Calculated properties

PrPdCu₄ in F4̄3m | r2SCAN | heat of formation: -0.3 eV atom⁻¹
Co₃Si in Pm3̄m | PBE | mass per unit volume: 8.08 g/cm³ | energy above the lowest-energy combination of other phases: 84 meV per atom | cohesive energy of the solid: 5.15 eV atom⁻¹ | DOS at the Fermi level: 1.41 per eV per atom
La₂NiSb in Pnma | r2SCAN+rVV10 | net magnetic moment μ: 0.0 μ_B/atom
CoNbO₄ in C2/m | r2SCAN+rVV10 | net magnetic moment μ: 0.0 μ_B/atom
LuCoSn in Pnma | r2SCAN | mass per unit volume: 9.84 g/cm³ | energy above the lowest-energy combination of other phases: 5 meV per atom | cohesive energy of the solid: 4.55 eV atom⁻¹ | DOS at the Fermi level: 0.57 per eV per atom
Ti₄Ge₂N₃ in P3̄m1, (0001) slab | r2SCAN (remark: on (0001), nearest to Ge) | H₂ dissociation barrier starting from the gas-phase molecule at the r2SCAN level: 0.35 eV | H₂ dissociation TS energy (r2SCAN): 0.35 eV | r2SCAN dissociative adsorption energy of H₂ (adjacent fragments): -0.56 eV
KCoO₂ in I4̄2d | r2SCAN+U | heat of formation: -1.4 eV atom⁻¹
CdCl2 in I-42d | a hybrid's calculation of manganese's light (HSE06 ΔSCF on r2SCAN+U's structure, scaled to measurement) | Mn²⁺ photoluminescence (PL) energy: 2.27 eV
Ga₃AlO₆ in Pna2₁ | r2SCAN | heat of formation: -2.4 eV atom⁻¹
350 °C-grown CuI + 20% CuBr alloy (anion share 0.74, Li dopant at 10^16.5 atoms/cm³) | VASP (PBEsol with hybrid band edges) | log10 of the hole concentration in cm⁻³: 18.83 | log₁₀ of the concentration of compensating charges in cm⁻³: 18.46
Sc₃TaN₄ in Pm3̄m | r2SCAN | heat of formation: -2.0 eV atom⁻¹
LaPtInSn₂ in P4/nmm | r2SCAN | mass per unit volume: 8.92 g/cm³ | energy above the lowest-energy combination of other phases: 65 meV per atom | cohesive energy of the solid: 4.43 eV atom⁻¹ | DOS at the Fermi level: 0.29 per eV per atom